Computed values

Q: What does GGA-PBEsol give for PbGeC2 (P-4m2)?
A: The Debye characteristic temperature from elastic data is 444.0 K.

Q: What does PET-OMat-S (machine-learned potential) give for monoclinic AlB$_{4}$P$_{5}$ (Cm, no. 8)?
A: The Debye characteristic temperature from elastic data is 839.0 K.

Q: What does GGA-PBEsol give for Ba2AlTaO6 (Fm-3m)?
A: The Debye characteristic temperature from elastic data is 525.6 K.

Experiment gives Zr (P63/mmc) a Debye temperature of 290 K (compiled low-temperature limit).
Task: estimate the GGA-PBEsol result for α-zirconium.
Answer: Debye characteristic temperature from elastic data 256.6 K

Q: What does GGA-PBEsol give for trigonal Al$_{5}$ScN$_{6}$ (P3m1, no. 156)?
A: The Debye characteristic temperature from elastic data is 768.1 K.

Task: estimate the GFN1-xTB (tight binding) result for monoclinic AlGa$_{5}$N$_{6}$ (Cm, no. 8).
Answer: Debye characteristic temperature from elastic data 459.2 K

Q: What does GGA-PBEsol give for KSr2AsCl2 (P-6m2)?
A: The Debye characteristic temperature from elastic data is 214.2 K.

Q: What does PET-OMAD-S (machine-learned potential) give for Ga6P5As (Cm)?
A: The Debye characteristic temperature from elastic data is 383.2 K.

Task: estimate the RPBE result for rhombohedral ZnSnTe$_{2}$ (R$\bar{3}$m, no. 166).
Answer: Debye characteristic temperature from elastic data 189.9 K

Task: estimate the GGA-PBEsol result for HfTaB2 (P4/mmm) (on the lattice of HfTaC2).
Answer: Debye characteristic temperature from elastic data 517.4 K

Task: estimate the GGA-PBEsol result for trigonal ordered Cd$_{2}$Ge$_{0.5}$Si$_{0.5}$O$_{4}$ (P3m1, no. 156).
Answer: Debye characteristic temperature from elastic data 304.3 K

Task: estimate the GGA-PBEsol result for orthorhombic ordered Sn$_{0.5}$Ge$_{0.5}$O$_{2}$ (Cmmm, no. 65).
Answer: Debye characteristic temperature from elastic data 606.9 K

Experimentally, Si (phase not stated) has a Debye temperature of 645 K (low temperature limit).
Q: What does GGA-PBE give for R8 Si (R-3) (remark: doubtful)?
A: The Debye characteristic temperature from elastic data is 620.2 K.

Task: estimate the GFN1-xTB (tight binding) result for monoclinic Al$_{5}$GaP$_{3}$As$_{3}$ (Cm, no. 8).
Answer: Debye characteristic temperature from elastic data 376.9 K

Q: What does GGA-PBEsol give for cubic Al$_{2}$RhRu (Fm$\bar{3}$m, no. 225)?
A: The Debye characteristic temperature from elastic data is 553.9 K.

Task: estimate the GGA-PBEsol result for L12 FePd$_{3}$.
Answer: Debye characteristic temperature from elastic data 367.8 K